First-principles data

KAcS2 (R-3m)
functional: HSE06
computed bandgap energy: 3.77 eV

KAuHg2H2 (Immm)
functional: r2SCAN+rVV10 with independent particles and r2SCAN+rVV10's gap
independent-particle electronic dielectric constant: 9.42
spread of the absorption onset energy E_onset between polarisations: 0.32 eV

PbBrF (P4/nmm)
functional: r2SCAN
conduction-band effective mass: 0.42 mₑ

rhombohedral YOF
functional: HSE06
computed smallest direct band-gap energy E_g,dir: 6.65 eV
ρ_calc: 5.24 g/cm³
experiment: band gap = 7.2 eV (powder), density = 5.23 g/cm³ (rhombohedral, powder, X-ray density, X-ray diffraction)

CuInSi2P4 (I-4)
functional: r2SCAN
volume: 19.5 Å3/atom

PbB2O4 (R-3)
functional: r2SCAN
net spin moment: 0.00 μB/atom

NbAs (P4_2mc)
functional: PBEsol
volume: 17.1 Å3/atom
experiment: NbAs (I41md): volume = 17.39 Å³/atom (diffraction)

Zn2InO2(BO3) (Pbam)
functional: r2SCAN
ρ_calc: 5.88 g/cm³
cohesive energy: 4.82 eV/atom

SnOF2 (Pnma)
functional: r2SCAN+rVV10
¹¹⁹Sn Mössbauer quadrupole splitting ΔE_Q: 2.71 mm/s

Na2HgSn (P6_3/mmc)
functional: HSE06
computed bandgap energy: 0.00 eV

Sc2VO4(AsO4) (I-4m2)
functional: r2SCAN+rVV10
formation energy per atom: -2.86 eV/atom

Nb3Te (Pm-3n)
functional: linear response in PBEsol
electron-phonon coupling strength: 0.57

ZrZnIn2 (P4/mmm)
functional: PBEsol
formation energy per atom: -0.32 eV/atom

VMo2P (I-42m)
functional: r2SCAN
volume: 13.9 Å3/atom

SrCaN (R3m)
functional: r2SCAN+rVV10
ρ_calc: 2.98 g/cm³
formation energy with respect to competing phases: 19 meV/atom
cohesive energy: 3.79 eV/atom
Fermi-level density of states: 0.28 per eV per atom

GeI2 (R-3m)
functional: r2SCAN, of the electrons alone
refr. index: 2.631
Δn: 0.618

orthorhombic ZnSb (Pbca), temperature: 300
functional: Boltzmann equation in PET-MAD, on a structure that the potential relaxed and DFT didn't
MLIP-BTE ⟨κ_lat⟩ at 300 K: 2.95 W/mK
lattice thermal conductivity (LTC) along the highest-LTC direction, MLFF-based BTE, 300 K: 3.07 W/mK
LTC in the most thermally resistive direction at 300 K from the phonon Boltzmann equation with MLIP force constants: 2.79 W/mK
MLIP-based Boltzmann-transport lattice thermal conductivity anisotropy (highest/lowest direction) at 300 K: 1.10
isotopically pure mean κ_L at 300 K (MLIP, BTE): 2.97 W/mK
average phonon linewidth-to-frequency ratio at 300 K from the Boltzmann transport equation with a machine-learned interatomic potential: 3.6 %
experiment: thermal conductivity = 0.03 W/(cm K), or 3 W/(m K) (298 K, conductivity 556 S/cm)

ZrReSi (P-62m)
functional: PBE
smallest unscreened plasma frequency for any polarisation direction: 1.68 eV
intraband plasma frequency maximised over crystal directions: 2.88 eV
r.m.s. velocity on the Fermi surface: 3.37 10⁵ m/s
product of bulk resistivity and electron mean free path: 37.9 10⁻¹⁶ Ω m²
best-axis ρλ product: 20.9 10⁻¹⁶ Ω m²
(ρλ)_max (worst axis): 64.0 10⁻¹⁶ Ω m²

RbNaTe (P6_3/mmc)
functional: the Wannier-Mott model (on r2SCAN's masses and permittivity)
a_exc (Wannier-Mott): 14.7 Å
Wannier-Mott exciton binding energy: 0.116 eV

MgZnTe2 (F-43m)
functional: r2SCAN
volume: 31.2 Å3/atom

ScOI (P4/nmm)
functional: r2SCAN+rVV10
computed bandgap energy: 2.34 eV

PbSn (P4/mmm)
functional: PBEsol
formation energy per atom: 0.02 eV/atom

ScI3Cl2 (C2/m)
functional: derived from perturbation theory for the dielectric response (r2SCAN)
highest principal index of refraction: 2.03
max. principal BEC of Sc: 4.15 e

BaAcAgO3 (Imm2)
functional: r2SCAN
ρ_calc: 7.94 g/cm³
cohesive energy: 5.23 eV/atom

Sr2Ir5B4 (Fmmm)
functional: isotropic Eliashberg theory in r2SCAN
T_c (isotropic Migdal–Eliashberg): 6.7 K

Mg2HgIn (P4/mmm)
functional: r2SCAN
ρ_calc: 7.01 g/cm³
formation energy with respect to competing phases: 24 meV/atom
cohesive energy: 1.73 eV/atom
Fermi-level density of states: 0.34 per eV per atom

SCl4 (P-1)
functional: HSE06
computed bandgap energy: 2.32 eV

NaScS2 (P63/mmc), carriers: holes
functional: PBEsol, with HSE06's band energies
acoustic scattering fraction of the p-type resistivity ρ_ac/ρ (nearest 5%): 0.0 %
hole DOS effective mass from the HSE06 band structure: 0.93 mₑ

zinc blende ZnS
functional: PBEsol
direction-averaged CLTE (PBEsol, full QHA, T = 300 K): 7.1 ×10⁻⁶ K⁻¹
PBEsol percentage of the other modes' thermal expansion cancelled at 300 K by phonons that stiffen on expansion: 14 %
experiment: linear thermal expansion coefficient = 6.4 10⁻⁶/K (zincblende, 293 K)

cubic ZnTe
functional: r2SCAN+rVV10, with polar phonons by Feynman's polaron
phonon-renormalized hole mass (Fröhlich polaron): 0.552 mₑ

(NO2)H4F5 (C2)
functional: optB86b-vdW
net spin moment: 0.00 μB/atom

Sc3Sb (Pm-3m)
functional: PBEsol
volume: 21.8 Å3/atom